Crystal & Space group & Case & Functional & Remark & Result & experiment \\
\hline
Y₄BiO₄Br & Imma & - & r2SCAN & - & total magnetic moment per atom 0.00 μB/atom & - \\
SrAl₂Se₄ & I422 & - & r²SCAN+rVV10 & - & ρ_calc 4.10 g/cm^3; formation energy ΔE_cp relative to the most competing phases 15 meV atom⁻¹; energy of cohesion 4.34 eV/atom & - \\
CdTcI₂Cl₄ & P1̄ & - & r²SCAN+rVV10 & - & maximum local moment m_max 1.92 μ_B; spontaneous magnetization 0.00 T; energy advantage of parallel spin alignment over the best alternative arrangement -28.8 meV per magnetic atom & - \\
LuAgCd & P6̄2m & - & r2SCAN & - & total magnetic moment per atom 0.00 μB/atom & - \\
Cd₄SbI₅ & Cm & - & HSE06 & - & calculated E_g^dir 2.37 eV & - \\
PbSbF5 & Cm & - & PBE0 & - & formation energy ΔE_cp relative to the most competing phases 44 meV atom⁻¹ & - \\
Re₃MnC & P3m1 & - & r2SCAN & - & enthalpy of formation 0.07 eV/atom & - \\
BiBr3 & P21/c & - & r²SCAN+D4 & - & ρ_calc 5.70 g/cm^3; formation energy ΔE_cp relative to the most competing phases 24 meV atom⁻¹ & density = 5.6 g/cm³ \\
TlScF6 & R-3 & - & r2SCAN & - & total magnetic moment per atom 0.00 μB/atom & - \\
LiSr₂NiO₆ & R3̄m & - & r²SCAN+U & - & calculated VBM–CBM gap 0.00 eV & - \\
antimony(III) oxide & P6₃ & - & PBE & - & cell volume per atom 28.1 Å3/atom & Sb2O3 (Fd-3m): volume = 17.17 Å³/atom (diffraction) \\
Ba₃Hg₂Cd₆Zn₄ & I4/mmm & - & the learned potential PET-MAD, at its own relaxed structure and not DFT's & - & volume from machine-learning force field relaxation without DFT refinement 25.87 Å3/atom; energy of formation from structural optimisation using only a machine-learning force field -0.327 eV/atom; MLIP E_hull (MLIP-relaxed structure) 29 meV atom⁻¹ & - \\
NiPdF₄ & P2₁/c & - & r2SCAN & - & G-modulus 47 GPa; Young's modulus 125 GPa & - \\
PaCI & Pmmn & - & r²SCAN+rVV10 & - & ρ_calc 7.21 g/cm^3; formation energy ΔE_cp relative to the most competing phases 123 meV atom⁻¹; energy of cohesion 6.16 eV/atom & - \\
LiNO3 & R-3c & - & HSE06 & - & calculated VBM–CBM gap 5.25 eV & - \\
ScZr3Cl4 & R-3m & - & HSE06 & - & calculated E_g^dir 0.52 eV & - \\
RbNa₂Zn₃As₃ & P6₃22 & - & r2SCAN & - & cell volume per atom 24.6 Å3/atom & - \\
Ag₂YBiS₄ & R3̄m & - & HSE06 & - & calculated VBM–CBM gap 1.49 eV & - \\
Mg3P2 & C2/m & - & HSE06 & - & calculated E_g^dir 2.51 eV & Mg3P2 (Ia-3): band gap = 1.6 eV (approximate value) \\
CeIr₂B₂C & I4/mmm & (0 0 1) surface & r2SCAN & - & surface energy per unit area 1.87 J/m² & - \\
ordered LiGe₀.₅Si₀.₅ & P4/mmm & - & r2SCAN & - & total magnetic moment per atom 0.00 μB/atom & - \\
double perovskite Ba₂HoOsO₆ & - & - & r2SCAN & - & enthalpy of formation -2.80 eV/atom & - \\
UMn₄B₄ & Immm & - & r2SCAN & - & calculated VBM–CBM gap 0.00 eV & - \\
Ruddlesden–Popper NaSmTiO₄ & P4/nmm & - & HSE06 & 4f levels left out & calculated VBM–CBM gap 4.27 eV & - \\
Mn3RhPt4 & I4/mmm & - & r2SCAN & - & cell volume per atom 14.6 Å3/atom & - \\
ZrIBr & Pnma & - & r²SCAN+rVV10 & - & enthalpy of formation -1.25 eV/atom & - \\
Cs2PtI4Cl2 & I4/mmm & - & mBJ & - & calculated minimum direct gap minus fundamental gap with the modified Becke–Johnson potential 0.27 eV & - \\
LaSeS & P2₁/c & - & HSE06 & - & calculated E_g^dir 1.59 eV & - \\
LiMnVO4F & P-1 & - & r²SCAN+U & - & enthalpy of formation -2.43 eV/atom & - \\
LiYBe2F8 & I-4m2 & - & r2SCAN & - & electronic dielectric permittivity ε_el (r2SCAN meta-GGA) 2.05 & - \\
CaBe2As2 & P-3m1 & - & r²SCAN+rVV10 & - & ρ_calc 3.95 g/cm^3; formation energy ΔE_cp relative to the most competing phases -116 meV atom⁻¹; energy of cohesion 3.99 eV/atom & - \\
CoMnRh₂O₆ & R3 & - & r²SCAN+U & - & total magnetic moment per atom 0.60 μB/atom & - \\